{"formula": "ZrSiO", "sg": "P4/nmm", "xc": "PET-MAD-S 1.6 (machine-learned potential)", "elastic constant C44 [GPa]": 106.2, "ν_VRH": 0.216, "vL (polycrystal) [km/s]": 7.549, "vt (polycrystal) [km/s]": 4.544, "Debye temperature from elastic constants [K]": 631.9}
{"formula": "ordered GaTe0.5Se0.5", "sg": "P4/mmm, tetragonal", "xc": "PET-MAD-S 1.6 (machine-learned potential)", "mean atomic volume [Å3/atom]": 23}
{"formula": "InScAl2Se6", "sg": "Cm", "xc": "r2SCAN meta-GGA", "E_form [eV per atom]": -1.1}
{"formula": "ordered W0.5Mo0.5S2", "sg": "P-6m2, hexagonal", "xc": "HSE06 hybrid DFT", "computed minimum direct band gap [eV]": 1.999, "measured": "W0.5Mo0.5S2 (alloy, 2H, P63/mmc): smallest direct gap = 1.94 eV (80 K, reflectance spectroscopy)"}
{"formula": "intermetallic Ti3Cu2Al2", "sg": "I4mm, tetragonal", "case": "-4.5% (001) biaxial strain", "xc": "r2SCAN meta-GGA", "mean atomic volume [Å3/atom]": 14}
{"formula": "Al6As2P3Sb", "sg": "C2, monoclinic", "case": "+3.6% shear deformation between [010] and [001]", "xc": "GGA-PBE", "computed minimum direct band gap [eV]": 1.020}
{"formula": "ordered Hf0.25Zr0.75N", "sg": "Pm-3m, cubic", "case": "in the unit cell of HfTi3N4", "xc": "MACE-MPA-0 (machine-learned potential)", "polycrystalline shear modulus in the Voigt-Reuss-Hill approximation [GPa]": 183.2, "isotropic Young's modulus in the Voigt–Reuss–Hill (VRH) scheme [GPa]": 489.6, "elastic constant C11 [GPa]": 1007, "elastic constant C12 [GPa]": 244.3, "elastic constant C44 [GPa]": 106.6, "ν_VRH": 0.336}
{"formula": "Ge2S5SbSc", "sg": "P3m1, trigonal", "case": "+2% (0001) biaxial strain", "xc": "SCAN", "computed Eg [eV]": 0.9}
{"formula": "ordered Hf0.5Ti0.5O2", "sg": "Cm, monoclinic", "case": "+2% strain applied along the [010] axis", "xc": "GGA-PBE", "remark": "doubtful", "hole effective mass (harmonic mean over directions) [m₀]": 6.463}
{"formula": "GaInO3 (gallium indium oxide)", "sg": "R-3c, rhombohedral", "xc": "r2SCAN meta-GGA", "computed minimum direct band gap [eV]": 1.844, "measured": "GaInO3 (β-Ga2O3 type, C2/m): band gap = 3.3 eV (approximate)"}
{"formula": "rocksalt MgO", "xc": "PBE+D3(BJ)", "E_form [eV per atom]": -2.7, "measured": "formation enthalpy = -601.7 kJ/mol (periclase, 298 K, coarse crystals)"}
{"formula": "intermetallic Ti2Ga3", "sg": "P4/m, tetragonal", "xc": "r2SCAN meta-GGA", "electronic density of states near the Fermi level (within about 0.2 eV) [states/eV per atom]": 0.493}